First-principles data

Crystal & Space group & System & Theory & Remark & Result & lab value \\
\hline
Cd2SnHgS2Te2 & Cm, #8 & - & HSE06 & - & formation energy -0.37 eV per atom & - \\
WMoN2 & P3m1 & - & PBEsol & - & elastic constant C13 249.0 GPa; elastic constant C33 678.4 GPa; elastic constant C44 50.14 GPa; Drude plasma energy (mean over directions) 5.197 eV; Drude plasma energy (in the basal plane) 4.568 eV; Drude plasma energy (along c) 6.268 eV & - \\
TaRu3B & Pm-3m, #221 & - & SevenNet-0 (machine-learned potential) & - & bulk modulus 258 GPa & - \\
Cs3RbAu2P2 & Pm & - & r2SCAN & - & mean distance from Cs to its 15 nearest neighbours 3.928 Å & - \\
ScIn2AlN4 & R-3m, #166 & - & OFR2 & - & theoretical band gap 1.84 eV & - \\
Al3GaS4Te2 & Cm, #8 & - & PBEsol & - & volume 25.1 Å³ per atom & - \\
BaWS4 & I41/a, #88 & - & PET-MAD-S 1.6 (machine-learned potential) & without LO-TO splitting & highest zone-center phonon frequency 483 cm⁻¹ & - \\
CsRbHfCl2I4 & Cm & - & r2SCAN+D3(BJ) & doubtful & mean electron effective mass 1.37 electron masses & - \\
InGaAl3P5 & Imm2, #44 & biaxially strained by -1% in the (001) plane & r2SCAN & - & volume 21.2 Å³ per atom & - \\
NbTa2C2 & R-3m, #166 & at the lattice parameters of NbV2C2 & r2SCAN & - & mean distance to the nearest neighbour 2.100 Å; mean distance from the Ta site to its 3 nearest neighbours 2.087 Å & - \\
ordered Hg0.25Mg0.75Se & Amm2, #38 & - & LDA & - & volume 25.9 Å³ per atom & - \\
PdSe6Br2 & P-1, #2 & - & r2SCAN+rVV10 & - & lattice constant a 4.368 Å; lattice constant b 7.591 Å; lattice constant c 8.022 Å; density 5.117 g/cm³; mean distance to the nearest neighbour 2.385 Å & a = 4.395, b = 7.605, c = 7.992 Å (X-ray diffraction, on the paper's own axes) \\
chalcopyrite copper gallium diselenide & - & under 4 GPa pressure & PET-OMAD-S (machine-learned potential) & - & volume 20.4 Å³ per atom & CuGaSe2 (I-42d) at ambient pressure: volume = 21.76 Å³/atom (293 K, diffraction) \\
LaLuO3 & P-6m2 & - & SOGGA & - & formation energy -3.24 eV per atom & - \\
27R-SiC & R3m & -0.8% biaxial strain in the (0001) plane & HSEsol & - & theoretical band gap 2.84 eV & unstrained SiC (6H, P63mc): band gap = 3.0 eV (300 K, indirect) \\
Bi2STeSe & P2/m, #10 & - & LDA & - & volume 28.4 Å³ per atom & - \\